First-principles data

PET-OMAD-S (machine-learned potential) gives CdO (cadmium(II) oxide) (Fm-3m, No. 225) (-1.6% (001) biaxial strain) (remark: without LO-TO splitting) a top zone-centre optical mode of 305 cm⁻¹. When unstrained CdO (rocksalt, Fm-3m) is measured, the highest zone-centre phonon is 262 cm⁻¹ (infrared measurements). PBEsol gives KBiW2O8 (I-4) (on the lattice of AgBiW2O8) (remark: without LO-TO splitting) a top zone-centre optical mode of 916 cm⁻¹. PBEsol predicts that MgZn3Se2STe (Cm, No. 8) (remark: without LO-TO splitting) has a top zone-centre optical mode of 331 cm⁻¹. PBEsol predicts that Ag2HgCl2Br2 (C2, No. 5) ([001], [010] shear strain component = +1.12%) (remark: without LO-TO splitting) has a top zone-centre optical mode of 222 cm⁻¹. PBEsol gives MgCdZnO3 (P3m1, No. 156) (-1% (0001) biaxial strain) (remark: without LO-TO splitting) a top zone-centre optical mode of 600 cm⁻¹. r2SCAN predicts that Zr2Pt2GeSn (R3m) (on the lattice of Ti2Pt2GeSn) (remark: without LO-TO splitting) has a top zone-centre optical mode of 269 cm⁻¹. PBEsol predicts that PtIn4 (Pm-3m, No. 221) (remark: without LO-TO splitting) has a top zone-centre optical mode of 244 cm⁻¹. PBEsol predicts that MnGa2Sn6 (P-62m, No. 189) (remark: not the ground state; without LO-TO splitting) has a top zone-centre optical mode of 198 cm⁻¹. MACE-MPA-0 (machine-learned potential) gives VRu2 (Immm, No. 71) (-1.6% (100) biaxial strain) (remark: without LO-TO splitting) a top zone-centre optical mode of 203 cm⁻¹. HISS predicts that Li2AlInSe4 (I-4) (remark: without LO-TO splitting) has a top zone-centre optical mode of 371 cm⁻¹. BEEF-vdW predicts that Ti3Sn (Pm-3m, No. 221) (+1.6% (001) biaxial strain) (remark: without LO-TO splitting) has a top zone-centre optical mode of 257 cm⁻¹. PBEsol predicts that Mg2SiO4 (magnesium orthosilicate) (P-3m1, No. 164) (+2.4% strain along the [1-100] axis, no transverse cell relaxation) (remark: without LO-TO splitting) has a top zone-centre optical mode of 946 cm⁻¹. Experiment gives unstrained Mg2SiO4 (Fd-3m) a highest zone-centre phonon of 834 cm⁻¹ (Raman). PET-OMAD-S (machine-learned potential) gives Ga3Al2BAs6 (P3m1, No. 156) (+1.6% (0001) biaxial strain) (remark: without LO-TO splitting) a top zone-centre optical mode of 618 cm⁻¹. PBEsol gives SrYAgSe3 (Cmcm) (remark: without LO-TO splitting) a top zone-centre optical mode of 193 cm⁻¹. HISS gives β-zirconium monosilicide (+2% (010) biaxial strain) (remark: without LO-TO splitting) a top zone-centre optical mode of 380 cm⁻¹. PBEsol predicts that Pb3SnSe3Te (R3m, No. 160) (remark: without LO-TO splitting) has a top zone-centre optical mode of 149 cm⁻¹. HSE03 predicts that Cd4LaY (F-43m) (remark: without LO-TO splitting) has a top zone-centre optical mode of 170 cm⁻¹. GFN1-xTB (tight binding) gives SiGe (P3m1) (remark: without LO-TO splitting) a top zone-centre optical mode of 333 cm⁻¹. In the lab, Si0.5Ge0.5 (diamond-type random alloy, Fd-3m) shows a highest zone-centre phonon of 490 cm⁻¹ (film, 300 K, Raman scattering). r2SCAN predicts that wurtzite aluminum nitride (P63mc, No. 186) ([0001], [11-20] shear strain component = +3.38%) (remark: without LO-TO splitting) has a top zone-centre optical mode of 741 cm⁻¹. When AlN (F-43m) is measured, the highest zone-centre phonon is 646 cm⁻¹ (film, infrared spectroscopic ellipsometry). PBEsol predicts that Zr2TiNi (P4/mmm, No. 123) (remark: without LO-TO splitting) has a top zone-centre optical mode of 250 cm⁻¹. HSE06 gives YCuMnGe2 (I-4m2) (+0.75% uniaxial strain along [110]) (remark: without LO-TO splitting) a top zone-centre optical mode of 258 cm⁻¹. SevenNet-0 (machine-learned potential) predicts that Sb4O4TeS (Cmmm) (remark: without LO-TO splitting) has a top zone-centre optical mode of 408 cm⁻¹. PBEsol gives Sr2RhAl (R3m, No. 160) (remark: without LO-TO splitting) a top zone-centre optical mode of 323 cm⁻¹. LDA gives NiAs-type ScTe (P63/mmc) (-2% uniaxial strain along [1-100]) (remark: without LO-TO splitting) a top zone-centre optical mode of 243 cm⁻¹.